DFT results

According to rVV10, RhPt (P4/mmm) has a volume of 15.4 Å³ per atom.

According to N12, Ta₁₀NiIr (P1̄) has a volume of 16.8 Å³ per atom.

According to PET-OMAD-S (machine-learned potential), NaAg₃ZrSe₄ (P4̄3m) has a volume of 26.9 Å³ per atom.

At the HISS level, LuScAu₂O₆ (P2/m) shows a volume of 13.2 Å³ per atom.

According to MS0, wurtzite SiGe has a volume of 21.1 Å³ per atom.

According to DFT (r2SCAN), CsCdSb (P6₃/mmc) has a volume of 40.9 Å³ per atom.

According to hybrid DFT (HSE06), Al3GaGeAs2Se (Cm) has a volume of 23.4 Å³ per atom.

According to DFT (r2SCAN), Ba2CaO3 (C2/c) has a volume of 20.3 Å³ per atom.

According to DFT (PBEsol), TaNbW₆ (P4/mmm) has a volume of 16.0 Å³ per atom.

Measurements on KAlSiO4 (P63) find a volume of 14.35 Å³/atom (diffraction). According to SOGGA11, KAlSiO₄ (I4̄) has a volume of 16.9 Å³ per atom.

According to TM, CrMnAl (I4mm) has a volume of 11.7 Å³ per atom.

According to vdW-DF, Sc₂In₂AlN₅ (R3m) has a volume of 12.0 Å³ per atom.

At the DFT (PBEsol) level, MgRu2B2 (P4/mbm) shows a volume of 10.5 Å³ per atom.

At the DFT (r2SCAN) level, CsAlC₂O₆ (R3̄) shows a volume of 13.1 Å³ per atom.

According to DFT-LDA, Y₄Bi₃Sb (Cmmm) has a volume of 29.2 Å³ per atom.

At the DFT-LDA level, W₂O₂IBr₃ (P1) shows a volume of 20.8 Å³ per atom.

At the hybrid DFT (HSE06) level, Ca3In2Ga (Cmmm) shows a volume of 27.4 Å³ per atom.

At the r2SCAN+SOC level, Nb₃Zn₂ (I4/mmm) shows a volume of 16.8 Å³ per atom.

According to DFT (PBEsol), SnGeSTe (Pm) (-1% equibiaxial strain in (100)) has a volume of 26.7 Å³ per atom.

At the DFT (PBEsol) level, Cr₄Ni (Fmmm) shows a volume of 11.0 Å³ per atom.

At the PET-OMat-S+D3(BJ) (machine-learned potential) level, Ca₆SnO₈ (Fm3̄m) (at 3 GPa) shows a volume of 14.0 Å³ per atom.

At the r2SCAN+SOC level, Na₂HgBr₃Cl (Cm) shows a volume of 29.9 Å³ per atom.

According to DFT (r2SCAN), Sb₃AsNb₄O₁₆ (P1) has a volume of 14.1 Å³ per atom.

According to DFT (r2SCAN), CsRbSn2O3 (R-3m) (at 6 GPa) has a volume of 21.3 Å³ per atom.